BaVO3Cl in #62 by HISS → theoretical largest energy gap near the Fermi level 4.546 eV, theoretical energy gap between occupied and unoccupied states 4.546 eV
Sr4TiCoO8 in Cmmm, N substituting for O (next to 1 Co), 1 in 16 by DFT-HSE06 → theoretical largest energy gap near the Fermi level 2.354 eV, theoretical energy gap between occupied and unoccupied states 2.354 eV, total spin moment per cell 3 μ_B, largest local magnetic moment (spin contribution) 1.069 μ_B
Ti2PtNiGe2 in #115, Bi_Ge defect, 1 in 8 by BEEF-vdW → theoretical largest energy gap near the Fermi level 0.276 eV, theoretical energy gap between occupied and unoccupied states 0.000 eV
PdSi3P4 in #121 by DFT-HSE06 → theoretical largest energy gap near the Fermi level 0.956 eV, theoretical energy gap between occupied and unoccupied states 0.956 eV
K4HClBr2 in #10, S_Cl defect, 1 in 4 by DFT-HSE06 → theoretical largest energy gap near the Fermi level 3.619 eV, theoretical energy gap between occupied and unoccupied states 1.133 eV, total spin moment per cell 1 μ_B
CuSiO3 in #51, P_Si defect, 12.5% P by HSE06+D3(BJ) (remark: not the ground state; doubtful) → theoretical largest energy gap near the Fermi level 3.059 eV; vs experiment: undoped CuSiO3 (dehydrated dioptase, R-3): band gap = 3.52 eV (powder, 300 K, UV-VIS reflectance)
Cu2ZnSnS4 in Pmn21, Ag substituting for Zn, 1 in 4 by DFT-HSE06 → theoretical largest energy gap near the Fermi level 1.198 eV, theoretical energy gap between occupied and unoccupied states 0.000 eV
α-MoO3 in Pnma, Ge substituting for Mo, 25% Ge by MS1 (remark: doubtful) → theoretical largest energy gap near the Fermi level 0.332 eV; vs experiment: undoped MoO3 (Pnma): optical gap = 3.05 eV